Computed values

PdNiSi4 [R-3m] was studied in GGA-PBEsol, where its electronic density of states near the Fermi level (within about 0.2 eV) equals 0.338 states/eV per atom. Within GGA-PBE, hexagonal LaAuGe [P6$_{3}$mc, no. 186] (+1.5% biaxial strain in the (0001) plane) is found to have a volume per atom of 24.6 Å³ per atom. When unstrained LaAuGe (P63mc) is measured, the volume is 23.45 Å³/atom (diffraction). orthorhombic Si$_{2}$CSn [Fmm2, no. 42] was studied in PET-OMat-S (machine-learned potential), where its compression modulus equals 93 GPa. Within optB86b-vdW, rhombohedral RuMo [R-3m, no. 166] is found to have an electronic density of states near the Fermi level (within about 0.2 eV) of 1.033 states/eV per atom and an avg. Fermi velocity v$_{F}$ of 5.647 10⁵ m/s. tetragonal CaPd$_{2}$Si$_{2}$ [I4/mmm, no. 139] was studied in DFT-LDA, where its volume per atom equals 16.7 Å³ per atom. NbFeAs [F-43m] was studied in GGA-PBEsol, where its compression modulus equals 209 GPa. fcc iridium [Fm-3m, no. 225] (+2.25% shear strain between [001] and [110]) was studied in r²SCAN, where its calculated E$_{gap}$ equals 0.00 eV. Experimentally, unstrained Ir (fcc, Fm-3m) has a band gap of 0 eV (a metal, no gap). Within GFN1-xTB (tight binding), Sn2GeSi [P-4m2] is found to have an elastic tensor component C$_{44}$ of 19.24 GPa, a Poisson's ratio (Hill) of 0.388, an empirical-model Hv of 2.392 GPa, a longitudinal wave velocity of the polycrystalline aggregate of 4.157 km s⁻¹, a S-wave velocity of the polycrystalline material of 1.776 km s⁻¹ and a Debye temperature (elastic) of 196.9 K.